First-principles data

beta-PtO₂ (Pnnm), uniaxial [001] strain of -3% by DD-r²SCANH => calculated electronic band gap 1.40 eV; vs experiment: PtO2 (P-3m1): band gap = 1.8 eV (nanostructure, quoted from Jin et al.)
Ga₅N₂As₃ (R3m) by r2SCAN meta-GGA => cell parameter a 3.692 angstrom, c-axis length 45.65 angstrom, ρ_calc 5.558 g/cm³, ⟨dNN⟩ 2.157 angstrom
CuSnBiTe (R3m) by HSE06 hybrid DFT (remark: without LO-TO splitting) => highest optical phonon frequency at Γ 195 cm⁻¹
CaMgSn (P4/nmm) by HSE06 hybrid DFT => calculated lowest direct band-gap energy E_dir 0.285 eV
CuAu₂In (P4/mmm) by HSE06 hybrid DFT => calculated electronic band gap 0.00 eV
Sn₂GeSiO₈ (Cmmm) by DFT (PBEsol) => bulk modulus 226 GPa
Au₂CuSbS₄ (I4̄2m), constrained to the Ag₂CuSbS₄ lattice by PET-OMAD-S (machine-learned potential) => frequency of the lowest Γ-point optical mode (negative values denote imaginary frequencies) 25.30 cm⁻¹
MgCuAl4 (C2/m) by HSE06 hybrid DFT => bulk modulus 76 GPa
V₃PtN (Pm3̄m) by rVV10 => frequency of the lowest Γ-point optical mode (negative values denote imaginary frequencies) 145.5 cm⁻¹
Zn₂Ga₂O₅ (R3m), under biaxial strain of +3% in the (101̄0) plane by HSE06 hybrid DFT => cell parameter a 3.134 angstrom, c-axis length 34.68 angstrom, ρ_calc 5.748 g/cm³, ⟨dNN⟩ 1.951 angstrom, minimum first-shell distance around O 1.833 angstrom, longest O bond length in the first coordination shell 2.128 angstrom
Ca2Hf3O8 (C2/m) by DFT (PBEsol) => mean electronic dielectric constant ε∞ 3.903, orientationally averaged refractive index in the long-wavelength limit 1.976
SrCaNI (P-6m2) by TASK => directional harmonic mean hole mass ⟨1/mh*⟩⁻¹ 6.154 mₑ
CSi₃ (P2/m) by optPBE-vdW => calculated electronic band gap 0.00 eV
Li₂CdSiSe₂Te₂ (Fmm2) by MS2 (remark: doubtful: it includes the strain energy of another functional's geometry) => formation energy -0.68 eV per atom
LiAlI4 (I-4), -0.5% biaxial strain in the (100) plane by HSE06 hybrid DFT => calculated electronic band gap 4.83 eV
V₂TiSiC₄ (P3m1), uniaxial [0001] strain of +1.5% by MS-PBEl => DOS near EF (about ±0.2 eV) 0.466 states/eV per atom, strain-induced change in total energy 2.028 meV atom⁻¹, σ_uniaxial (tensile > 0) 3.625 GPa
Ti₄Zn (I4/mmm) by MACE-MPA-0 (machine-learned potential) => frequency of the lowest Γ-point optical mode (negative values denote imaginary frequencies) 108.5 cm⁻¹
O1-NiO₂, +1.6% uniaxial deformation along [11̄00], cell otherwise fixed by vdW-DF2 (remark: doubtful: it relaxed to a cell whose proportions differ from the given one's by over 8%) => calculated electronic band gap 0.68 eV
Sb₂Se₂Te (R3m) by r²SCAN+D3(BJ) => volume per atom 28.8 Å^3/atom; vs experiment: volume = 28.79 Å³/atom (diffraction)
Ti₃PtB₄ (Pmmm), constrained to the V₃PtB₄ lattice by HSE06 hybrid DFT => calculated electronic band gap 0.00 eV
TiNiSi (F-43m) by DFT (PBEsol) => volume per atom 14.0 Å^3/atom; vs experiment: TiNiSi (Pnma): volume = 13.19 Å³/atom (diffraction)
CuAu-ordered GaAs₀.₅P₀.₅ by PBEsol+D3(BJ) => volume per atom 21.2 Å^3/atom
2H-TaS₂, uniaxial [11̄00] strain of -1.5% by HSE06+D3(BJ) (remark: without LO-TO splitting) => highest optical phonon frequency at Γ 423 cm⁻¹; vs experiment: unstrained TaS2 (2H, P63/mmc): highest zone-centre phonon = 404 cm⁻¹ (single crystal, 300 K, Raman spectroscopy)
BaCuAl₂ (R3̄m) by MS2 => DOS near EF (about ±0.2 eV) 0.763 states/eV per atom, average electron speed at the Fermi level 4.293 10⁵ m/s
V₂NiSi₂ (Immm), constrained to the Nb₂NiSi₂ lattice by HSE06 hybrid DFT => calculated electronic band gap 0.00 eV
BaPtS₆ (P1̄) by MS0 => volume per atom 30.3 Å^3/atom
SnZn₄SSe₄ (R3m) by r²SCAN+rVV10 => volume per atom 24.0 Å^3/atom
TaV₃S₄Se₄ (P3m1) by r²SCAN+D3(BJ) (remark: doubtful) => GH 28.14 GPa, aggregate Young's modulus Y (VRH) 70.32 GPa, second-order elastic constant C11 160.8 GPa, second-order elastic constant C12 44.64 GPa, second-order elastic constant C13 11.80 GPa, second-order elastic constant C33 47.41 GPa
TiMo₂Ru (Immm) by HSE06 hybrid DFT => formation energy -0.28 eV per atom
Sc3Ir2Ag (P4/mmm) by RPA@r²SCAN => formation energy -0.82 eV per atom
Ba2LaTaO6 (R-3), +2.4% biaxial strain in the (10-10) plane by DFT (PBEsol) => volume per atom 16.1 Å^3/atom
BAl₂P₂As (I4̄m2) by PET-OMAD-S (machine-learned potential) => GH 48.38 GPa, aggregate Young's modulus Y (VRH) 124.2 GPa, second-order elastic constant C11 156.8 GPa, second-order elastic constant C12 48.42 GPa, second-order elastic constant C13 70.72 GPa, second-order elastic constant C33 173.0 GPa